First-principles data

Compound & Space group & Case & Functional & Calculated electronic band gap [eV] & lab value \\
\hline
HfTiTa2O8 & I4/mmm & - & DFT-PBEsol & 0.00 & - \\
GeCo & Pm-3m & (110) surface, 4.1 Å film & DFT-PBE & 0.00 & bulk GeCo (P213): band gap = 0 eV (metallic, no gap) \\